{"compound": "LaAlSe₃", "space_group": "P6₃/mmc", "method": "SevenNet-l3i5 (machine-learned potential)", "remark": "without LO-TO splitting", "highest phonon wavenumber at q = 0 (without LO–TO splitting) [cm-1]": 357}
{"compound": "CuPt-ordered InGaP2", "space_group": "R3m", "system": "at 4.5 GPa", "lab value": "InGaP2 (alloy, F-43m) at ambient pressure: highest zone-centre phonon = 372 cm⁻¹ (infrared transmission)", "method": "WC", "remark": "without LO-TO splitting", "highest phonon wavenumber at q = 0 (without LO–TO splitting) [cm-1]": 380}